Computed values

magnesium scandium tin nitride (MgSc₆SnN₈) (P-42m, no. 111), Nb at the Sn position, 1 in every 4 substituted by PBEsol => substitutional energy -2.02 eV
Cu₄Ca₂Si₃P (P4mm, no. 99), neutral vacant Si site (site 1 of 3), 30-atom host supercell by r2SCAN => mean density of states in a window of roughly ±0.4 eV centred on E_F 0.268 states/eV per atom
iron titanium silicide (FeTi₂Si₂) (P4/mbm, no. 127) by r2SCAN+rVV10 => formation energy -0.68 eV atom⁻¹
CaIrGa₄ intermetallic (Pmma, no. 51) by r2SCAN+SOC => mean density of states in a window of roughly ±0.4 eV centred on E_F 0.246 states/eV per atom
barium manganese cobalt phosphide (BaMnCoP₂) (I-4m2, no. 119) by PET-OMat-S (machine-learned potential) => lowest ω_opt(Γ) (< 0 if imaginary) 85.99 cm-1
galena (PbS) (Fm-3m), Se substituting for Pb, 1 in 16 by HSE06 (remark: doubtful: a hybrid seldom loses a moment, so this one has probably kept a false state from its start) => calculated largest energy gap near the Fermi level 0.459 eV, calculated occupied-unoccupied gap 0.000 eV, net spin magnetic moment per cell 0.000 μ_B, max. atomic spin moment m_s 0.000 μ_B [experimental value: undoped PbS (Fm-3m): band gap 0.41 eV (powder, diffuse reflectance)]
barium zinc antimonide (BaZn₂Sb₂) (P-3m1, no. 164), (10-11) surface plane, 10.5 Å slab by HSE12s (remark: doubtful: this k-mesh is coarse for a metal) => electron affinity 3.15 eV
Cd2ZnS3 (P63mc), (10-10) surface, 10.4 Å film by PBEsol => VBM depth below vacuum 5.84 eV
hafnium niobium titanium carbide (HfNb₂Ti₃C₆) (C2/m, no. 12), neutral Ti-on-Nb antisite, 36-atom host supercell by PBEsol => mean density of states in a window of roughly ±0.4 eV centred on E_F 0.257 states/eV per atom
WMoNbTaSe₈ (Pm, no. 6) by vdW-DF2 (remark: doubtful: it includes the strain energy of another functional's geometry) => energy of mixing ΔE_mix (reference states: Nb₂MoWSe₈ and Ta₂MoWSe₈, both in space group Pm) -2.330 meV/atom
yttrium platinum silicide (YPtSi) (Pnma, no. 62), neutral native Y interstitial, 24-atom host supercell by TPSS => mean density of states in a window of roughly ±0.4 eV centred on E_F 0.412 states/eV per atom
rubidium nickel bromide (Rb₂NiBr₅) (I4mm, no. 107), (100) surface plane, 11.1 Å slab by PBEsol => surface energy γ 0.13 J/m2
Mg₃Zn₈Ga intermetallic (Cm, no. 8), neutral vacant Mg site (next to 4 Mg and 12 Zn), vs. pure elements, 36 atoms/cell by PET-OMAD-S (machine-learned potential) => formation enthalpy 1.02 eV
Hg₈SeS₃Te₄ (C2, no. 5) by Stillinger-Weber (force field) => average volume per atom 29.5 Å³ per atom
Au2AgZn, (110) film, about 10 Å thick by PBEsol => unit-cell edge length a 4.217 Å, lattice constant b 7.220 Å, mean NN distance 2.687 Å, thickness between the outermost atoms 8.775 Å
InGa3Al2P3Sb2As (P1) by PET-OMat-S (machine-learned potential) => bulk modulus B 57 GPa
HgZn3S3Se (P3m1) by PBEsol => polycrystalline shear modulus in the Voigt-Reuss-Hill approximation 26.30 GPa, modulus of elasticity (Hill average) 69.97 GPa, C11 102.0 GPa, C12 51.78 GPa
Ba6Mg7 (R-3m), Pb substituting for Mg (3-fold site), 1 in 14 by PET-MAD-S 1.6 (machine-learned potential) => substitutional energy -1.13 eV
WC-type NbN by TPSS => mean density of states in a window of roughly ±0.4 eV centred on E_F 0.147 states/eV per atom
magnesium cadmium tin oxide (Mg₂CdSn₃O₆) (Cm, no. 8), neutral vacant Cd site, vs. pure elements, 48 atoms/cell by rVV10 => formation enthalpy 3.93 eV
NiAs-type AlP (P6₃/mmc, no. 194), (10-10) surface plane, 15.5 Å slab by LDA (remark: doubtful: it includes the strain energy of another functional's geometry) => surface energy γ 1.35 J/m2
orthorhombic VYO₃, (001) surface plane, 7.8 Å slab by HSE06 => magnetic moment 0.40 μ_B/atom
magnesium lead tin selenide (Mg₂PbSnSe₄) (Pmm2, no. 25), neutral vacant Se site (site 1 of 4), vs. pure elements, 32 atoms/cell by PET-OMat-S (machine-learned potential) => formation enthalpy 2.68 eV
LaSbO4 (C2/c), (001) surface, 10.2 Å film by r2SCAN+D4 => electron affinity 3.20 eV
HfMnAs₂O₈ (I-4m2, no. 119), neutral vacant As site (site 2 of 2), vs. pure elements, 36 atoms/cell by r2SCAN (remark: not the ground state; doubtful) => formation enthalpy 8.07 eV
platinum sulfide (PtS₂), neutral vacant S site in a sheet, S-rich limit, 36-atom supercell by r2SCAN => formation enthalpy 2.01 eV
W₅Mo intermetallic (P4/mmm, no. 123), (110) surface plane, 6.7 Å slab by HSE06 => calculated E_gap 0.00 eV
FeCo5 (P-62m), (10-10) surface, 14.8 Å film by HSE06 (remark: doubtful: the cells may be in different spin or electronic states, so their differences needn't come from the stated change) => magnetic moment 2.08 μ_B/atom
weissbergite (TlSbS₂), Te at the S position (site 4 of 4), 1 in every 16 substituted by r2SCAN (remark: doubtful: it includes the strain energy of another functional's geometry) => substitutional energy 0.57 eV
Nb4BC (Fdd2) by r2SCAN => average volume per atom 14.4 Å³ per atom
Cd2P3I (C2/c), (010) surface, 4.6 Å film by optB86b-vdW => calculated E_gap 0.24 eV [experimental value: bulk Cd2P3I (C2/c): band gap 1.74 eV (powder)]
barium calcium tin oxide (BaCaSn₂O₆) (Pmn2₁, no. 31) by HSE06 => calculated largest energy gap near the Fermi level 3.369 eV, calculated occupied-unoccupied gap 3.369 eV